r2SCAN predicts that RbWAs$_{2}$F (space group P4/mmm) has a DOS within ~0.2 eV of E$_{F}$ of 0.554 states/eV per atom.
PBEsol gives a 2D form of GeS a calculated energy band gap of 1.2 eV.
r2SCAN predicts that Sn$_{4}$SiGe$_{5}$ (space group Imm2) (ε$_{biax}$ = +1.5% in the (001) plane) has a DOS within ~0.2 eV of E$_{F}$ of 0.053 states/eV per atom, a total energy per atom referenced to zero strain of 3.748 meV/atom and an average in-plane normal stress (+ tensile, − compressive) of 1.435 GPa.
Measurements on PbO (Pbcm) find a band gap of 2.8 eV (massicot (β), approximate value). LDA gives orthorhombic PbO (initial space group: Pbcm) a calculated energy band gap of 1.9 eV.
Experiment gives LiCrO2 (R-3m) an ordered moment of 2.68 μB (for Cr, give or take 0.13). r2SCAN predicts that LiCrO$_{2}$ (space group C2/m) has a maximum site-projected spin moment of 2.380 μ_B.
PBEsol predicts that a 2D form of In$_{8}$Te$_{2}$Se$_{5}$S has a calculated energy band gap of 1.5 eV.
In experiments on TiO2 (anatase, I41/amd), the smallest direct gap is 3.98 eV (experiment quoted from earlier work). HSEsol predicts that fluorite TiO2 (space group Fm-3m) has a calculated minimum direct band gap of 3.206 eV.
HSE06 predicts that cubic PbTiO3 (space group Pm-3m) (at 5 GPa) has a calculated energy band gap of 2.7 eV.
PBEsol gives PbAl$_{2}$ZrO$_{6}$ (space group P4/mmm) a C33 of 347.1 GPa, a C44 of 137.0 GPa, a polycrystalline Poisson's ratio ν (Hill average) of 0.240, an isotropic aggregate V$_{P}$ of 7.182 km/s, a transverse elastic wave velocity in the polycrystal of 4.198 km/s and a Debye temperature from elastic wave velocities of 640.5 K.
rev-vdW-DF2 predicts that BaSnF4 (space group P4/nmm) has an average volume per atom of 17 Å³ per atom.
MACE-MPA-0 (machine-learned potential) predicts that antifluorite Li$_{2}$Te has a lowest ω$_{opt}$(Γ) (< 0 if imaginary) of 251.2 1/cm.
r2SCAN+rVV10 gives In$_{4}$Al$_{2}$N$_{5}$P (space group Cm) (ε$_{biax}$ = +2.4% in the (001) plane) a DOS within ~0.4 eV of E$_{F}$ of 0.050 states/eV per atom.
Experiment gives MnS (Fm-3m) an ordered moment of 5 μB (α, for Mn, low temperature, neutron diffraction). PBE gives alpha-MnS (remark: not the ground state) a DOS within ~0.2 eV of E$_{F}$ of 0.539 states/eV per atom, an average Fermi velocity of 5.597 10⁵ m/s, a DOS spin polarization near E$_{F}$ of -7.31 % and a maximum site-projected spin moment of 3.948 μ_B.
LDA gives In$_{2}$GaAlSbAs$_{3}$ (space group Cm) an average volume per atom of 26 Å³ per atom.
Experiment gives unstrained CdTe (F-43m) a highest zone-centre phonon of 141 cm⁻¹ (Raman scattering). PBE gives zinc-blende CdTe (space group F-43m) (-1% biaxial strain in the (110) plane) (remark: without LO-TO splitting) a highest Γ-point phonon frequency of 140 1/cm.
rev-vdW-DF2 predicts that GeSe$_{2}$ (space group P$\bar{3}$m1) has an average volume per atom of 23 Å³ per atom.